Simulation summary

compound	symmetry	case	observed	method	result
YBiSn2O7	Imma	-	-	r²SCAN+rVV10	E_form -2.31 eV atom⁻¹
Sc6GeSe5	C2/m	-	-	r2SCAN meta-GGA	r2SCAN resistivity of a square wire of width 8 nm at room temperature, including any spin-orbit correction 50.2 μΩ·cm; τ_Drude (300 K, r2SCAN, SOC-corrected where applicable) 9.7 fs; electrical resistivity due to phonon scattering at 77 K in the Ziman approximation, using r2SCAN with any correction for spin-orbit interaction 4.11 μΩ·cm; Drude plasma frequency from r2SCAN, SOC-corrected where applicable 4.13 eV; (1/ρ)(dρ/dT) of the phonon-limited resistivity at room temperature in r2SCAN with any SOC correction 0.368 % per K; resistivity anisotropy ρ_max/ρ_min (r2SCAN, with any spin-orbit correction) 1.18
(311) RbAg3Te2 surface	C2/m	-	-	r²SCAN+rVV10	specific surface energy 0.44 J/m²
CaTeO3	R-3	-	CaTeO3 (P-1): volume 16.44 Å³/atom (250 K, diffraction)	r2SCAN meta-GGA	volume per atom 17.6 Å3/atom
Ti4GaSn	P-6m2	-	-	r²SCAN, from the Fermi surface	mean plasma frequency 2.21 eV
Ca3Ni2Sn7	Cmmm	element: Sn	-	r²SCAN+rVV10	¹¹⁹Sn IS range over all sites 0.56 mm/s; ΔEQ(¹¹⁹Sn) 1.71 mm/s
Cd2Zn2Te3Se	C2	-	-	HSEsol	volume per atom 29.2 Å3/atom
gamma-Sn3N4	-	temperature: 300, mass of: N, mass: 59.0	-	Boltzmann equation in r²SCAN, with N's mass set to 59	wave-like tunneling fraction of the lattice thermal conductivity at room temperature from the Boltzmann transport equation in r2SCAN with the mass of one element altered 2.60 %; Γ_4ph/Γ_total of heat-carrying phonons at room temperature (r2SCAN, BTE, mass of one element changed) 3.0 %; phonon MFP at 50% κL accumulation at room temperature from the r2SCAN BTE with the atomic mass of one element modified 121.6 nm; r2SCAN phonon thermal conductivity in the a direction at room temperature from Boltzmann transport theory with one element's mass artificially altered 25.17 W/(m K); r2SCAN lattice thermal conductivity κ_lat in the b direction at room temperature from the Boltzmann transport equation with one element's mass altered 25.17 W/(m K); κph ∥ c (300 K, phonon BTE, DFT-r2SCAN, modified mass for one element) 25.17 W/(m K)
LaNi3In6	Pmmn	-	volume 20.12 Å³/atom (diffraction)	r2SCAN meta-GGA	volume per atom 20.1 Å3/atom
Hf5Ge2Sb2	Cmce	-	-	r2SCAN meta-GGA	Ep,mid/Ep,max of the three principal plasma energies 0.97; solar absorption efficiency of a flat surface 47 %; visible light transmittance of a film 10 nm thick 32 %; plasmonic figure of merit −ε′/ε″ at 633 nm 0.00; reflectance R at λ = 633 nm 47 %; reflectance contrast between polarisations at 633 nm 8 points
CaNi3Cu2	P6/mmm	-	-	r2SCAN meta-GGA	E_form -0.09 eV atom⁻¹
1T-LiTiSe2	-	-	-	r²SCAN+rVV10	mass per unit volume 4.77 g/cm³; signed distance to the hull of all other phases (positive above) -17 meV atom⁻¹; crystal binding energy relative to isolated atoms 4.41 eV atom⁻¹; DOS at the Fermi level 0.26 per eV per atom